Simulation summary

BeICl [Ima2, no. 46] by HSE06 => calculated smallest direct band-gap energy Eg,dir 5.66 eV
Pb4As3 [R-3m] by isotropic Eliashberg theory in PBEsol => isotropic Eliashberg Tc 0.3 K
tungsten(VI) oxide [R3, no. 146] by HSE06 => calculated smallest direct band-gap energy Eg,dir 3.47 eV; vs experimental value: WO3 (P21/c): smallest direct gap = 3.5 eV (direct optical gap, photoelectrochemical)
fcc germanium by r2SCAN => atomic volume 19.0 Å³/atom; vs experimental value: Ge (Fd-3m): volume = 22.64 Å³/atom (298 K, diffraction)